First-principles data

r2SCAN0 gives Ca3Ga4O9 [Cmm2] an E_form of -2.61 eV atom⁻¹.
r2SCAN gives LaMg4Pd [Pmma] an E_form of -0.36 eV atom⁻¹.
r2SCAN+rVV10 predicts that Sb3Sn [R-3m] has an E_form of 0.00 eV atom⁻¹.
r2SCAN predicts that BiO6Sr2V [Cmc21] has an E_form of -2.69 eV atom⁻¹.
vdW-DF-cx gives Ba4InO [Cmcm] an E_form of -1.06 eV atom⁻¹.
r2SCAN+rVV10 predicts that Zr3Zn3O [Fd-3m] has an E_form of -1.10 eV atom⁻¹.
In the lab, BiF3 (Pnma) shows a formation enthalpy of -899.6 kJ/mol (solution calorimetry). r2SCAN+rVV10 gives orthorhombic BiF3 (no spin) an E_form of -2.67 eV atom⁻¹.
r2SCAN predicts that AuIrTh2 [R-3m] has an E_form of -0.91 eV atom⁻¹.
r2SCAN gives KSi [I41/acd] an E_form of -0.13 eV atom⁻¹.
r2SCAN+rVV10 predicts that Hf2SnP [P63/mmc] has an E_form of -0.92 eV atom⁻¹.
r2SCAN predicts that RhSiZr4 [I422] has an E_form of -0.68 eV atom⁻¹.
r2SCAN gives Au3Cs6Hg [P21/m] an E_form of -0.26 eV atom⁻¹.